Task: estimate the r²SCAN result for AlHSiO4 (P2/m).
Answer: formation enthalpy -2.6 eV atom⁻¹

Q: What does HSE give for CdAs2O6 (P-31m)?
A: The calculated minimum direct energy gap is 4.72 eV and the calculated band gap in the presence of spin-orbit coupling is 4.24 eV.

Q: What does HSE give for Sr3B8O13F4 (Cm)?
A: The calculated bandgap is 8.9 eV.

Q: What does r²SCAN give for Ca2Pd3O8 (R-3m)?
A: The volume per atom is 13 A^3/atom.

Task: estimate the r2SCAN+rVV10 result for the (001) facet of GeS2 (germanium disulphide) (P4_2/nmc).
Answer: valence band maximum below the vacuum level 6.3 eV

Task: estimate the r²SCAN result for the AlB2-type ThNi2(11-22) surface (spin-unpolarized).
Answer: γ_surf 1.4 J/m²

Task: estimate the r²SCAN result for the Cu3SeBr2(051) surface (Imm2).
Answer: γ_surf 0.2 J/m²

Task: estimate the r²SCAN result for MnTaN (P4/nmm).
Answer: density 11.93 g cm⁻³, energy relative to competing phases 130 meV/atom, E_coh per atom 6.07 eV atom⁻¹ and DOS at the Fermi level 0.47 per eV per atom

Task: estimate the r²SCAN result for CeFeGe2 (P2_1/m) (remark: the magnetic order is undecided).
Answer: largest site-resolved magnetic moment 2.75 μB, magnetization 0.40 T and absolute spin polarisation at the Fermi level 25 %

Q: What does r²SCAN give for LaRu2Ge2 (I4/mmm)?
A: The magnetic moment per atom is 0.0 Bohr magnetons per atom.

Task: estimate the r²SCAN result for Cu6Mg4TaAsO12 (C2/m).
Answer: volume per atom 11 A^3/atom

Q: What does r²SCAN give for Zr3Ti7Si6 (P-62m)?
A: The density is 4.90 g cm⁻³, the energy relative to competing phases is 27 meV/atom, the E_coh per atom is 5.70 eV atom⁻¹ and the DOS at the Fermi level is 0.43 per eV per atom.

Q: What does HSE give for Cu3PSe4 (I-42m)?
A: The calculated minimum direct energy gap is 1.00 eV and the calculated band gap in the presence of spin-orbit coupling is 0.88 eV.
Experimentally, Cu3PSe4 (Pmn21) has an optical gap of 1.4 eV (at room temperature, by diffuse reflectance, on a powder).

Task: estimate the r2SCAN+U+rVV10 result for CaNi3O6 (P63/m).
Answer: formation enthalpy -1.4 eV atom⁻¹

Q: What does r²SCAN give for the SrNdAlGeO6(111) surface (P4/n)?
A: The γ_surf is 1.4 J/m².

Task: estimate the r²SCAN result for the Mn11Pd21(001) surface (P4/mmm).
Answer: γ_surf 1.7 J/m²